ClV (Fm-3m, #225); PBEsol (remark: not the ground state); N(E) within ~0.2 eV of E<sub>F</sub>: 1.236 states/eV per atom; Fermi-surface average of v<sub>F</sub>: 3.250 10⁵ m/s; spin polarization around the Fermi energy: 68.10 %; elastic stiffness c11: 105.0 GPa; elastic stiffness c12: 13.49 GPa; elastic stiffness c44: -19.24 GPa
R-phase BiFeO<sub>3</sub>, -1.5% (0001) biaxial strain; PBEsol; V/N: 11.9 Å³ per atom; vs observed: unstrained BiFeO3 (R3c): volume 12.46 Å³/atom (298 K, diffraction)
Ge<sub>5</sub>Sn (C2/m, #12), +0.5% (001) biaxial strain; GFN1-xTB (tight binding); strain energy per atom: 0.450 meV per atom; avg. in-plane stress (+ = tension): 0.544 GPa
CoNiPd (P3m1, #156); PBE (remark: doubtful: it includes the strain energy of another functional's geometry); E<sub>form</sub>: 0.09 eV atom⁻¹
ordered In<sub>0.5</sub>Ga<sub>0.5</sub>Sb (P3m1, #156); PW91; V/N: 32.9 Å³ per atom
Bi2YLuO6 (P3m1); PBEsol; directional harmonic mean hole mass ⟨1/m<sub>h</sub>*⟩⁻¹: 0.542 m_0
NbP (I4<sub>1</sub>md, #109); SevenNet-l3i5 (machine-learned potential); K<sub>0</sub>: 193 GPa; vs observed: bulk modulus 207 GPa (synchrotron XRD in a diamond anvil cell)
NiAgIn (P63/mmc); RPBE; N(E) within ~0.2 eV of E<sub>F</sub>: 0.577 states/eV per atom
CoPdSi (P-62m, #189), FM spin arrangement; PBEsol; net magnetic moment μ: 0.15 μB per atom
O<sub>8</sub>Ti<sub>2</sub>VW (Cmmm, #65); r2SCAN (remark: not the ground state); N(E) within ~0.4 eV of E<sub>F</sub>: 0.330 states/eV per atom; spin polarization around the Fermi energy: 58.97 %; largest local magnetic moment (spin contribution): 1.694 μ_B
CInZr<sub>2</sub> MAX phase; r2SCAN; E<sub>form</sub>: -0.87 eV atom⁻¹
HfSTe (P3m1, #156); rVV10; V/N: 27.0 Å³ per atom
As<sub>2</sub>GaIn<sub>3</sub>P<sub>2</sub> (Cm, #8), +1.6% (010) biaxial strain; WC; strain energy per atom: 4.918 meV per atom; avg. in-plane stress (+ = tension): 1.897 GPa
SnTe<sub>2</sub>Zn (R3m, #160); optB86b-vdW (remark: doubtful: the gap is so narrow that the bands may be inverted); directional harmonic mean hole mass ⟨1/m<sub>h</sub>*⟩⁻¹: 0.262 m_0
Al<sub>2</sub>GaSb<sub>3</sub> (Imm2, #44); LDA (remark: without LO-TO splitting); highest phonon wavenumber at q = 0 (without LO–TO splitting): 323 cm⁻¹
gamma-Ge<sub>3</sub>N<sub>4</sub> (Fd-3m, #227), +2% (111) biaxial strain; HSE06@PBE; calculated VBM–CBM gap: 2.91 eV
HgZn2Sn (F-43m); r2SCAN; N(E) within ~0.2 eV of E<sub>F</sub>: 0.362 states/eV per atom; Fermi-surface average of v<sub>F</sub>: 11.79 10⁵ m/s
CdCl<sub>2</sub>, free-standing 2D crystal, under an in-plane biaxial strain of -1%; vdW-DF2; electron affinity (EA): 4.80 eV
Li<sub>2</sub>NbO<sub>6</sub>Ta (C2, #5), +1.5% [010] uniaxial strain; revPBE (remark: doubtful); conduction-band effective mass: 3.78 m_0
Cd<sub>2</sub>F<sub>6</sub>Hg (Immm, #71); SevenNet-0+D3(BJ) (machine-learned potential); V/N: 13.8 Å³ per atom
Ba<sub>2</sub>O<sub>6</sub>SnTi (P4mm, #99), +0.5% (001) biaxial strain; PBE; unit cell dimension a: 5.802 Å; length of lattice vector c: 4.179 Å; crystal density: 6.341 g/cc; mean distance to the closest neighbouring atom: 2.159 Å; min. Ti–1NN distance: 1.814 Å; maximum distance from Ti to its first-shell neighbors: 2.007 Å
hexagonal FeTe, -0.5% [0001] uniaxial strain; PBEsol; N(E) within ~0.2 eV of E<sub>F</sub>: 0.826 states/eV per atom; Fermi-surface average of v<sub>F</sub>: 3.521 10⁵ m/s; spin polarization around the Fermi energy: -8.77 %; largest local magnetic moment (spin contribution): 1.508 μ_B; strain energy per atom: 0.240 meV per atom; stress along the uniaxial loading direction (positive for tension): -0.934 GPa; vs observed: unstrained FeTe (P4/nmm): ordered moment 2 μB (for Fe, approximate value, slight excess Fe, neutron diffraction)
Cd<sub>3</sub>SeTe<sub>2</sub> (Imm2, #44), +2.25% (001) biaxial strain; PBEsol; maximum distance from Se to its first-shell neighbors: 2.688 Å; strain along the (001) plane normal: -3.236 %
NiPdSi<sub>2</sub> (Pmn2<sub>1</sub>, #31); SevenNet-0 (machine-learned potential) (remark: doubtful: it relaxed to a cell whose proportions differ from the given one's by over 8%); VRH shear modulus G: 39.45 GPa; VRH Young's modulus: 108.8 GPa
BiInMn<sub>3</sub>Ti<sub>3</sub> (Amm2, #38); PBEsol (remark: doubtful); net magnetic moment μ: 0.53 μB per atom
FeAu4 (R-3m); EAM (force field); VRH shear modulus G: 35.27 GPa; VRH Young's modulus: 98.75 GPa; elastic stiffness c11: 238.1 GPa; elastic stiffness c12: 148.1 GPa; elastic stiffness c13: 124.8 GPa; elastic stiffness c33: 216.4 GPa
MgO<sub>6</sub>Zn<sub>5</sub> (R3, #146), under 6 GPa; HSE06@PBE; calculated minimum vertical band gap: 2.997 eV
NV (P6<sub>3</sub>mc, #186), at the lattice parameters of AlN; PBEsol; lowest q = 0 optical phonon frequency ν<sub>opt</sub> (minus sign if imaginary): 146.2 cm⁻¹
FeMnNi<sub>9</sub>Pt (P4mm, #99), -1.6% (110) biaxial strain; PBE; N(E) within ~0.4 eV of E<sub>F</sub>: 1.103 states/eV per atom; spin polarization around the Fermi energy: -34.13 %; largest local magnetic moment (spin contribution): 3.177 μ_B
Ag<sub>2</sub>KS<sub>4</sub>Sb (I-42m, #121); PBE (remark: without LO-TO splitting); highest phonon wavenumber at q = 0 (without LO–TO splitting): 351 cm⁻¹
monoclinic AlCuCl4 (#10), -1.2% uniaxial strain along [100]; PBE+D3(BJ); strain energy per atom: 0.358 meV per atom; stress along the uniaxial loading direction (positive for tension): -0.312 GPa
Ga4TeSeS2 (P3m1); PBE+D3(BJ); V/N: 24.3 Å³ per atom